{"formula": "orthorhombic Pb5Se4Te", "sg": "Immm", "xc": "PET-OMat-S (machine-learned potential)", "average volume per atom [Å³/atom]": 31.1}
{"formula": "tetragonal LaYV2O8", "sg": "I-4", "case": "-3% biaxial strain in the (100) plane", "xc": "SevenNet-0 (machine-learned potential)", "average volume per atom [Å³/atom]": 12.6}
{"formula": "monoclinic Ta2Nb2Pt", "sg": "Cm", "xc": "hybrid DFT (HSE06)", "average volume per atom [Å³/atom]": 17.3}
{"formula": "tetragonal CaSn2S3", "sg": "I4/mmm", "xc": "DFT (r2SCAN)", "average volume per atom [Å³/atom]": 24.2}
{"formula": "tetragonal CaBiO2I", "sg": "I4mm", "xc": "SOGGA11", "average volume per atom [Å³/atom]": 21.5}
{"formula": "orthorhombic Ga4BSb5", "sg": "Imm2", "xc": "DFT (r2SCAN)", "average volume per atom [Å³/atom]": 26.4}
{"formula": "Ni2Ga2Sn", "sg": "P-3m1", "xc": "r2SCAN+SOC", "average volume per atom [Å³/atom]": 15.2}
{"formula": "B2 NiMn", "case": "+1.6% uniaxial strain along [110]", "observed": "unstrained NiMn (Pm-3m): volume = 13.23 Å³/atom (diffraction)", "xc": "r2SCAN-L", "average volume per atom [Å³/atom]": 12.4}
{"formula": "CsZnBiF6", "sg": "P312", "case": "-1.5% biaxial strain in the (10-10) plane", "xc": "MACE-MPA-0 (machine-learned potential)", "average volume per atom [Å³/atom]": 22.1}
{"formula": "hexagonal FeTe", "sg": "P63/mmc", "observed": "volume = 17.67 Å³/atom (diffraction)", "xc": "DFT (r2SCAN)", "remark": "doubtful", "average volume per atom [Å³/atom]": 19.9}
{"formula": "tetragonal Li2TlAlSe4", "sg": "I-4", "case": "-2% biaxial strain in the (001) plane", "xc": "PBEsol+D3(BJ)", "average volume per atom [Å³/atom]": 23.5}
{"formula": "rhombohedral Li3LuBr6", "sg": "R3", "xc": "SevenNet-l3i5 (machine-learned potential)", "average volume per atom [Å³/atom]": 26.3}